r2SCAN gives Cr3Si-type Nb$_3$Si a volume of 16.6 Å³ per atom. Measurements on Nb3Si (Pm-3m) find a volume of 18.79 Å³/atom (diffraction).

r2SCANh predicts that B2 Be1 C2 (Pm) has a volume of 7.9 Å³ per atom.

rev-vdW-DF2 predicts that hexagonal Bi$_2$Ge$_2$Te$_5$ (P$\bar{3}$m1) has a volume of 31.2 Å³ per atom.

r2SCAN predicts that Co4 Ni4 Pt1 (I4/mmm) has a volume of 11.2 Å³ per atom.

r2SCAN+U+rVV10 predicts that Ni1 O6 Sb1 Sc2 (P1) has a volume of 12.3 Å³ per atom.

r2SCAN gives Re1 Sc2 (R$\bar{3}$m) a volume of 20.4 Å³ per atom.

r2SCAN+rVV10 predicts that Ge3 In2 Sb2 (Pm) (non-spin-polarized) has a volume of 29.6 Å³ per atom.

r2SCAN gives Hf3 Mg1 Mo1 (P3) a volume of 20.9 Å³ per atom.

r2SCAN predicts that As1 Sb2 (P$\bar{3}$m1) has a volume of 28.3 Å³ per atom.

r2SCAN+rVV10 gives ordered In$_{0.6}$Ga$_{0.4}$Sb (Cmc2$_1$) a volume of 32.0 Å³ per atom.

r2SCAN+rVV10 predicts that Mg2 Se5 Ti2 (I4/mmm) has a volume of 20.8 Å³ per atom.

r2SCAN gives Ru1 Si1 Ti2 (P31m) (non-spin-polarized) a volume of 14.8 Å³ per atom.

PBEsol predicts that Co2 Ta1 Zr1 (Cmcm) has a volume of 14.9 Å³ per atom.

r2SCAN gives Na1 Nb1 O6 Sr1 V1 (I4$_1$22) a volume of 11.8 Å³ per atom.

r2SCAN predicts that O5 Ru1 Sr1 (P6$_4$22) has a volume of 17.0 Å³ per atom.

r2SCAN predicts that MoCrAl4 (Pmmm) has a volume of 15.0 Å³ per atom.